RuAuZnSn (F4̄3m, cubic) was studied in hybrid DFT (HSE06), where its calculated bandgap energy equals 0.00 eV.
ordered Au₂AgZn₀.₅Cd₀.₅ (I4/mmm, tetragonal) (+3% uniaxial strain along [110]) was studied in SCAN+rVV10, where its calculated bandgap energy equals 0.00 eV.
Cs3TeO4H (P-43m) was studied in DFT-PBEsol, where its calculated bandgap energy equals 0.51 eV.
Sc₄SbS₄ (I4/m, tetragonal) was studied in HISS+SOC, where its calculated bandgap energy equals 0.00 eV.
Within hybrid DFT (HSE06), Ta2CoAl3 (R-3m) (at 10 GPa) is found to have a calculated bandgap energy of 0.00 eV.
BaPd₂Sn₂ (C2/m, monoclinic) was studied in optB88-vdW, where its calculated bandgap energy equals 0.00 eV.
As measured, unstrained AlRu (Pm-3m) has a band gap of 0 eV (metallic, no gap). AlRu (P21/m) (on the lattice of AlCu) was studied in PBEsol+DMFT, where its calculated bandgap energy equals 0.00 eV.
Within hybrid DFT (HSE06), Ti₂Ni₃Al (P4/mmm, tetragonal) is found to have a calculated bandgap energy of 0.00 eV.
SrGa2Se4 (I422) was studied in hybrid DFT (HSE06), where its calculated bandgap energy equals 2.81 eV.
ordered AgIn₀.₅Ga₀.₅S₂ (I4̄, tetragonal) was studied in SCAN0, where its calculated bandgap energy equals 2.71 eV.
ordered Mo₀.₂₅W₀.₇₅ (Immm, orthorhombic) (+1% biaxial strain in the (010) plane) was studied in hybrid DFT (HSE06), where its calculated bandgap energy equals 0.00 eV.
Within hybrid DFT (HSE06), HfRhCo4 (F-43m) (on the lattice of NbRhCo4) is found to have a calculated bandgap energy of 0.00 eV.
POFCl2 (P21/c) (at 4 GPa) was studied in evGW0@PBEsol, where its calculated bandgap energy equals 8.99 eV.
Experiment gives Au (phase not stated) a band gap of 0 eV (a metal, no gap). Within vdW-DF-C09, gold (R3̄m, rhombohedral) is found to have a calculated bandgap energy of 0.00 eV.
Measurements on CuI (γ, zincblende, F-43m) at ambient pressure find a band gap of 3.12 eV (0 K, direct). gamma-cuprous iodide (at 2 GPa) was studied in hybrid DFT (HSE06), where its calculated bandgap energy equals 2.84 eV.
Within TASK, CuAl3As2S2 (P-4m2) is found to have a calculated bandgap energy of 2.08 eV.
Rh2Pd3 (I4/mmm) (on the lattice of Rh2Ni3) was studied in DFT (LDA), where its calculated bandgap energy equals 0.00 eV.
ordered In₀.₂₅Ga₀.₂₅Al₀.₅N (I4̄2m, tetragonal) was studied in mBEEF, where its calculated bandgap energy equals 2.42 eV.
Within HSE12s, BaSrAu4 (Immm) is found to have a calculated bandgap energy of 0.00 eV.
Experimentally, unstrained InN (zincblende, F-43m) has a band gap of 0.61 eV (direct). Within hybrid DFT (HSE06), indium(III) nitride (F4̄3m, cubic) (-4.5% biaxial strain in the (110) plane) is found to have a calculated bandgap energy of 0.51 eV.
Ga₂BP₃ (Cmc2₁, orthorhombic) (+1.5% uniaxial strain along [010]) was studied in LC-ωPBE, where its calculated bandgap energy equals 6.04 eV.
ordered Hg₀.₄Zn₀.₆S₀.₆Te₀.₄ (R3m, rhombohedral) was studied in revPBE0, where its calculated bandgap energy equals 0.60 eV.
As measured, BiS2 (monoclinic high-pressure phase, C2/m) has a band gap of 1.1 eV (powder, UV-Vis-NIR spectroscopy). bismuth disulfide (P2₁, monoclinic) was studied in HSE06+D3(BJ), where its calculated bandgap energy equals 1.50 eV.
When unstrained NbAs (I41md) is measured, the band gap is 0 eV (a metal, no gap). Within hybrid DFT (HSE06), NbAs (I41md) (+2% biaxial strain in the (110) plane) is found to have a calculated bandgap energy of 0.00 eV.